[PBEsol] BGaPSb in No. 156 (remark: doubtful): mean electronic relative permittivity = 11.45, mean lattice thermal conductivity at 300 K = 67.11 W/(m K), lattice thermal conductivity across the c axis at 300 K = 73.26 W/(m K), lattice thermal conductivity along the c axis at 300 K = 54.80 W/(m K), mean lattice thermal conductivity at 300 K with a single isotope of each element = 70.87 W/(m K), long-wavelength refractive index (mean over directions) = 3.384
[PBEsol] zinc-blende SZn, -0.8% strain applied along the [111] axis: calculated band gap = 2.07 eV [lab value: unstrained SZn (zinc blende, F-43m): band gap 3.7 eV]
[PBE+D3(BJ)] InAl2Sb2As in I-4m2: calculated band gap = 0.41 eV
[PBEsol] CdMg2S3 in No. 119: volume = 23.3 Å³ per atom
[LAK] HfRh3 in No. 221: volume = 15.7 Å³ per atom [lab value: volume 14.96 Å³/atom (diffraction)]
[PBEsol] diamond cubic Si in Fd-3m, at 2 GPa (remark: doubtful): mean linear thermal expansion coefficient at 300 K = 1.621 10⁻⁶/K [lab value: Si (Fd-3m) at ambient pressure: linear thermal expansion coefficient 2.6 10⁻⁶/K (substrate)]
[HSE06@PBE] Ga2AlN3 in I-4m2: calculated band gap = 3.76 eV [lab value: Ga2AlN3 (alloy, P63mc): band gap 4.09 eV (film, photoluminescence peak)]
[SevenNet-0 (machine-learned potential)] TaCoNiAl in P4mm: elastic constant C44 = 69.94 GPa, Poisson's ratio (Hill average) = 0.369, longitudinal speed of sound in a polycrystal = 4.902 km/s, transverse speed of sound in a polycrystal = 2.232 km/s, elastic Debye temperature = 318.9 K